orthorhombic TiNbS$_4$ [Cmmm, orthorhombic] by MACE-MPA-0 (machine-learned potential) => average volume per atom 20 A^3/atom
ZnO [F-43m] by PBEsol+D3(BJ) => average volume per atom 12 A^3/atom; vs experiment: ZnO (P63mc): volume = 11.90 Å³/atom (293 K, diffraction)
orthorhombic GaAl$_2$As$_3$ [Imm2, orthorhombic] by PET-MAD-S 1.6 (machine-learned potential) => average volume per atom 23 A^3/atom
trigonal Cu$_2$CdSnO$_4$ [P$\bar{3}$m1, trigonal], pressurized to 20 GPa by MACE-MPA-0 (machine-learned potential) => average volume per atom 13 A^3/atom
tetragonal Ga$_2$Te$_5$ [I4/m, tetragonal] by MACE-MPA-0 (machine-learned potential) => average volume per atom 33 A^3/atom
tetragonal FeF$_2$ [P4$_2$/mnm, tetragonal], uniaxial strain ε = -2% along [110] by DFT-PBEsol (remark: not the ground state) => average volume per atom 12 A^3/atom; vs experiment: unstrained FeF2 (P42/mnm): volume = 12.17 Å³/atom (diffraction)
rhombohedral AsSb [R3m, rhombohedral] by PBE+D3+SOC => average volume per atom 26 A^3/atom; vs experiment: AsSb (R-3m): volume = 25.35 Å³/atom (diffraction)
rhombohedral CdHgZn$_2$Te$_4$ [R3m, rhombohedral], (0001) biaxial strain, ε = +0.75% by DFT-PBEsol => average volume per atom 31 A^3/atom
rhombohedral In$_3$GaO$_6$ [R3, rhombohedral] by DFT (LDA) => average volume per atom 12 A^3/atom
trigonal Pb$_4$CdSnTe$_6$ [P$\bar{3}$m1, trigonal] by MACE-MPA-0 (machine-learned potential) => average volume per atom 34 A^3/atom
orthorhombic In$_4$P$_3$As [Amm2, orthorhombic] by GFN1-xTB (tight binding) => average volume per atom 27 A^3/atom
cubic Ru$_2$FePb [Fm$\bar{3}$m, cubic] by DFT-PBEsol => average volume per atom 15 A^3/atom
sinoite (Si$_2$N$_2$O), (001) biaxial strain, ε = -0.8% by PBEsol+D3(BJ) => average volume per atom 12 A^3/atom; vs experiment: unstrained Si2N2O (Cmc21): volume = 11.82 Å³/atom (diffraction)
cubic ZnMn$_2$Se$_4$ [Fd$\bar{3}$m, cubic], (001) biaxial strain, ε = -1.5% by DFT-PBEsol => average volume per atom 20 A^3/atom
CoCu [Cm] by DFT-PBE => average volume per atom 11 A^3/atom
wurtzite ZnSe by DFT-PBE => average volume per atom 24 A^3/atom; vs experiment: volume = 22.39 Å³/atom (diffraction)
NbRu3O8 [Cmmm], -4.5% uniaxial strain along [100] by DFT-PBE => average volume per atom 11 A^3/atom
trigonal In$_3$Al$_2$BN$_6$ [P31m, trigonal], uniaxial strain ε = +1% along [0001] by DFT-PBE => average volume per atom 12 A^3/atom
orthorhombic Li$_2$TaNbO$_6$ [Amm2, orthorhombic], pressurized to 10 GPa by SevenNet-0 (machine-learned potential) => average volume per atom 13 A^3/atom
orthorhombic Ni$_2$InSb [Pmn2$_1$, orthorhombic], uniaxial strain ε = +1.5% along [010] by DFT-PBE => average volume per atom 17 A^3/atom
monoclinic NiFe [C2/m, monoclinic], uniaxial strain ε = -0.8% along [001] by DFT-PBE => average volume per atom 11 A^3/atom; vs experiment: unstrained NiFe (P4/mmm): volume = 11.49 Å³/atom (diffraction)
rhombohedral Ni$_4$GeSi$_3$ [R3, rhombohedral] by SevenNet-0 (machine-learned potential) => average volume per atom 12 A^3/atom
hexagonal MoSSe [P$\bar{6}$m2, hexagonal], (0001) biaxial strain, ε = +0.8% by PET-MAD-S 1.6+D3(BJ) (machine-learned potential) => average volume per atom 19 A^3/atom
trigonal InAlN$_2$ [P3m1, trigonal], uniaxial strain ε = -1.5% along [0001] by PBE+D3(BJ) => average volume per atom 13 A^3/atom
ScIn2GaN4 [P3m1], at 5 GPa by PET-OMAD-S+D3(BJ) (machine-learned potential) => average volume per atom 13 A^3/atom
trigonal HfZr$_3$Se$_8$ [P$\bar{3}$m1, trigonal], (0001) biaxial strain, ε = +1.6% by PET-OMat-S+D3(BJ) (machine-learned potential) => average volume per atom 25 A^3/atom
SiNb2N3 [P-3m1], -3.6% biaxial strain in the (0001) plane by SevenNet-l3i5 (machine-learned potential) => average volume per atom 9 A^3/atom
orthorhombic FeCo$_2$Sn$_3$ [Cmmm, orthorhombic] by DFT-PBE (remark: doubtful) => average volume per atom 18 A^3/atom
YMn2GeC [Cmcm], ferromagnetic (100) planes stacked antiferromagnetically by DFT-PBEsol => average volume per atom 14 A^3/atom
orthorhombic Co$_9$Pd [Amm2, orthorhombic] by DFT-PBE => average volume per atom 11 A^3/atom
orthorhombic YCuOS [Pmm2, orthorhombic], (001) biaxial strain, ε = +2.4% by DFT-PBEsol => average volume per atom 17 A^3/atom
fluorite-type CoSi2 [Fm-3m], at 3 GPa by DFT (r2SCAN) => average volume per atom 12 A^3/atom; vs experiment: CoSi2 (Fm-3m) at ambient pressure: volume = 12.87 Å³/atom (diffraction)